Calculated properties

TiCo in No. 221 | DFT-PBEsol (remark: not the ground state) | density 7.001 g/cm³ | mean distance to the nearest neighbour 2.543 Å | lattice constant a 2.937 Å | shortest distance from Co to another atom 2.543 Å [observed: a = 2.994 Å (bcc, 298 K)]
CdCl2 in No. 166 | vdW-DF-C09 | volume 23.9 Å³ per atom [observed: volume = 24.94 Å³/atom (diffraction)]
MgY2H8, sheet | DFT-PBEsol | height between the outermost atoms 7.577 Å | lattice constant a 6.009 Å | mean distance from the Y site to its 4 nearest neighbours 2.017 Å
Os2MgZn4Ga in No. 166 | DFT-PBEsol (remark: doubtful: it includes the strain energy of another functional's geometry) | energy of formation 0.22 eV per atom
B2 NiSi | DFT-r2SCAN | density of states within about 0.2 eV of the Fermi level 0.280 states/eV per atom | mean Fermi velocity 6.987 10⁵ m/s
Al3PAs2 in P3m1, +1.2% biaxial strain in the (0001) plane | GFN1-xTB (tight binding) | volume 21.9 Å³ per atom
Sc4AlN5 in R-3m, +1.2% uniaxial strain along [0001] | DFT-PBEsol | mean transverse strain -0.203 %
B4N3P in No. 8 | GFN1-xTB (tight binding) | volume 7.4 Å³ per atom
LaBiGa2O6 in No. 121 | DFT-HSE06 | calculated smallest direct gap 3.746 eV
PtVSi in No. 194, biaxially strained by +0.75% in the (0001) plane | rSCAN | density of states within about 0.2 eV of the Fermi level 0.586 states/eV per atom | spin polarisation near the Fermi level 40.65 % | largest spin moment on one atom 2.073 μB
La2TiFeO6 in No. 123, pressurized to 5 GPa | r2SCAN+rVV10 | net moment 0.39 μB per atom
CoFe in No. 38, -1.5% uniaxial deformation along [001] | DFT-PBE | longest distance from Fe to its first shell of neighbours 2.466 Å | mean transverse strain 0.444 %
Ni3Sb in No. 225, at the lattice parameters of Ni3Al | DFT-PBEsol | density of states within about 0.2 eV of the Fermi level 0.549 states/eV per atom | mean Fermi velocity 5.998 10⁵ m/s | largest spin moment on one atom 0.000 μB
Mo4IrPt2Ag in No. 25, biaxially strained by +0.75% in the (001) plane | DFT-r2SCAN | density of states within about 0.2 eV of the Fermi level 0.643 states/eV per atom | energy relative to the unstrained cell 2.825 meV/atom | mean in-plane stress, positive in tension 3.998 GPa
Zr5Bi3P in P63/mcm | MACE-MPA-0 (machine-learned potential) (remark: without LO-TO splitting) | top optical phonon 327 cm⁻¹
LiAsSe2 in C2/m, started as P-1 | DFT-PBEsol | shear modulus (Hill average) 19.22 GPa | Young's modulus (Hill average) 47.71 GPa | energy relative to the C2/m structure 0.00 meV/atom | Poisson's ratio (Hill average) 0.241 | longitudinal speed of sound in a polycrystal 3.411 km/s | transverse speed of sound in a polycrystal 1.991 km/s
Co3NiSi8 in Pmmm, +3% biaxial strain in the (001) plane, other dimensions held | DFT-PBEsol | mean distance to the nearest neighbour 2.331 Å | shortest distance from Ni to its first shell of neighbours 2.372 Å | longest distance from Ni to its first shell of neighbours 2.375 Å
BaVO2S in No. 25, +1.5% uniaxial deformation along [010] | DFT-PBE | calculated band gap 0.00 eV
monoclinic CoSb2 in P21/c, +3% biaxial strain in the (001) plane | DFT-PBEsol | density of states within about 0.4 eV of the Fermi level 0.327 states/eV per atom | energy relative to the unstrained cell 25.62 meV/atom | mean in-plane stress, positive in tension 6.748 GPa
IrCuAl in No. 216 | DFT-r2SCAN | density of states within about 0.2 eV of the Fermi level 0.420 states/eV per atom | mean Fermi velocity 5.273 10⁵ m/s
SnGeSi in No. 156, -2.4% uniaxial deformation along [0001] | optB88-vdW | density of states within about 0.2 eV of the Fermi level 0.054 states/eV per atom | energy relative to the unstrained cell 5.286 meV/atom | uniaxial stress, positive in tension -2.623 GPa
MoN in No. 194, +1.6% (0001) biaxial strain, out-of-plane dimension fixed | DFT (LDA) | density of states within about 0.2 eV of the Fermi level 0.400 states/eV per atom
wurtzite InSb in No. 186 | DFT (LDA) | bulk modulus 46 GPa [observed: InSb (zincblende, F-43m): bulk modulus = 47 GPa]
SnSiO4 in C2 | PBE0 | calculated band gap 4.95 eV